DFT results

TiP2 (titanium diphosphide) (space group Pnma, orthorhombic) / DFT-r2SCAN / formation energy per atom: -0.9 eV atom⁻¹
CoSb2-type iridium dinitride, C in an interstitial position (C_{i}) / DFT-r2SCAN / volume occupied by a single inserted C atom: 11.3 Å^3 / change in the cell's net magnetic moment due to a single carbon interstitial: 0.00 μB
C2 Cr1 V1 (space group P4/mmm, tetragonal), (110) facet / DFT-PBEsol / specific surface energy: 1.3 J/m2
K2Cr2O7 (space group C2/c) / DFT-HSE06 / calculated band gap: 4.2 eV
Co1 Gd1 Ge2 (space group Cmcm, orthorhombic) / DFT-r2SCAN / mean atomic volume: 17 Å³/atom
Ga2AlAsTe3 (space group P1) / an optimally tuned hybrid (PBE-based, with a spin-orbit correction) / calculated lowest direct band gap minus fundamental band gap from the optimally tuned hybrid: 0.15 eV
SrGeO3 (strontium metagermanate) (space group Pm-3m, cubic) / DFT-HSE06 / calculated band gap: 2.1 eV [observed: band gap = 2.7 eV (cubic perovskite)]
Hf7 Zn6 (space group I4/mmm, tetragonal) / DFT-r2SCAN / magnetization M: 0.0 μB per atom
Nb16V15TeO80 (space group Cm) / DFT-r2SCAN / magnetization M: 0.0 μB per atom
Ba2GeAs2 (space group P21/c), (011) surface / r²SCAN+rVV10 / specific surface energy: 0.7 J/m2
LaPd3Sb2 (space group C2/m), (11-3) surface / DFT-r2SCAN / specific surface energy: 0.9 J/m2
Al1 K1 Te2 (space group I4/mcm, tetragonal) / DFT-r2SCAN / theoretical density: 4.07 g cm⁻³ / energy above the lowest-energy combination of other phases: -68 meV atom⁻¹ / atomisation energy per atom: 3.21 eV atom⁻¹
O6 Sc3 V1 (space group R-3, rhombohedral) / DFT-HSE06 / calculated min. direct gap: 2.94 eV
Al3 Cu2 Na1 (space group P6/mmm, hexagonal) / DFT-r2SCAN / transport spin polarisation Pt (negative for minority spin): 0.00 % / min. plasma freq. over all directions: 5.49 eV / intraband plasma frequency maximised over crystal directions: 6.25 eV / ρλ product: 12.0 10⁻¹⁶ Ω m² / resistivity times electron mean free path along the axis where the product is smallest: 10.8 10⁻¹⁶ Ω m² / product of bulk resistivity and mean free path along the least favourable axis: 12.7 10⁻¹⁶ Ω m²
As1 Mg2 P3 Sn2 (space group C2, monoclinic), Co dopant on a Sn site (CoSn) / the study of a defect (r²SCAN+rVV10, against HSE06's band edges) / defect formation energy at mid-gap under the most favorable growth conditions: 3.31 eV / ΔHf of the defect at EF = E_VBM + Eg/2 on its energetically preferred site, in its most favorable growth limit: 3.31 eV
O28 P7 Re1 Zr4 (space group P1, triclinic) / DFT-r2SCAN / mean atomic volume: 15 Å³/atom
Rh6Ga19 (space group C2/m) / DFT-r2SCAN / formation energy per atom: -0.4 eV atom⁻¹
Ca1 Co8 Nb8 O48 Sr15 (space group Cm, monoclinic), (010) facet, spin-paired calculation / r²SCAN+U / specific surface energy: 1.8 J/m2
Cd2 Cu1 In1 S4 (space group I-4, tetragonal) / an optimally tuned hybrid with spin-orbit coupling / calculated band gap: 1.7 eV
Hf4RhCu (space group P4/mmm), (001) surface / r²SCAN+rVV10 / specific surface energy: 2.1 J/m2
Gd2 Mo4 O15 (space group P-1, triclinic) / DFT-r2SCAN / mean atomic volume: 15 Å³/atom [observed: volume = 15.09 Å³/atom (296 K, diffraction)]
Ni2 O9 V4 (space group P-1, triclinic) / DFT-HSE06 (remark: the magnetic order is undecided) / maximum magnetic moment on an individual atom: 1.68 μB / Js: 0.16 T / energy of the lowest non-ferromagnetic order relative to the ferromagnetic state: -21 meV per magnetic atom
C49 titanium disilicide (space group Cmcm, orthorhombic) / RPBE / ΔE_H (RPBE): -0.14 eV / RPBE-calculated adsorption energy E_ads for OH: -0.754 eV / RPBE adsorption energy of H relative to that of OH: 0.62 eV
MgHg2Se3 (space group Imm2), interstitial F / r²SCAN+rVV10 / volume occupied by a single inserted F atom: -1.5 Å^3 / change in the cell's net magnetic moment due to a single fluorine interstitial: 0.00 μB